Computed values

Calculations on K$_{2}$Ca$_{2}$SbBi (P4mm) with LDA yield a bulk modulus of 21 GPa. With SevenNet-l3i5 (machine-learned potential), we obtain for Au$_{7}$Co (Fm-3m) (remark: not the ground state; without LO-TO splitting) a highest-frequency Γ mode without LO–TO splitting of 152 1/cm. Calculations on Mg$_{3}$PbH$_{2}$ (Cmcm) with SevenNet-l3i5 (machine-learned potential) (remark: doubtful: it relaxed to a cell whose proportions differ from the given one's by over 8%) yield a ΔE$_{f}$ of -0.1 eV atom⁻¹. With LDA, we obtain for Mn2PtNiN (P4/mmm) (at 10 GPa) a DOS near E$_{F}$ (about ±0.2 eV) of 0.988 states/eV per atom, an electron spin polarization in an energy window around E$_{F}$ of 17.93 % and a highest spin moment of any atom of 2.689 μB. Calculations on Ga$_{2}$GeO$_{5}$ (Cmcm) with TASK yield a calculated E$_{g}$ of 4.5 eV. Calculations on PdSiS$_{4}$ (P2/m) with LDA yield a volume of 17 Å3/atom. Calculations on RbKZnSe (F-43m) (at the lattice parameters of RbKZnTe) with HSE yield a calculated minimum direct band gap of 2.255 eV. In the lab, unstrained HfO2 (monoclinic, P21/c) shows a smallest direct gap of 5.61 eV (powder, 300 K, diffuse reflectance). Calculations on tetragonal HfO$_{2}$ (uniaxial strain ε = -1.6% along [110]) with HSE yield a calculated minimum direct band gap of 6.366 eV, a ΔE vs. the undeformed cell of 4.472 meV per atom and a uniaxial tensile stress (negative in compression) of -7.955 GPa. With r²SCAN, we obtain for SrTaF7 (P21/m) a directional harmonic mean hole mass ⟨1/m$_{h}$*⟩⁻¹ of 4.018 m0. Calculations on SiPd$_{2}$ (I4/mmm) (strained +3.38% in shear between [100] and [001]) with SCAN yield a DOS near E$_{F}$ (about ±0.2 eV) of 0.334 states/eV per atom. With r²SCAN, we obtain for Ba$_{6}$Ni$_{5}$O$_{15}$ (R32) ((10-10) biaxial strain, ε$_{∥}$ = +2%, ε$_{⊥}$ = 0) a calculated E$_{g}$ of 0.7 eV. Calculations on ZrTi3S8 (R-3m) with HSE06+D3(BJ) yield a lowest q = 0 optical phonon frequency ν$_{opt}$ (minus sign if imaginary) of 52.51 1/cm.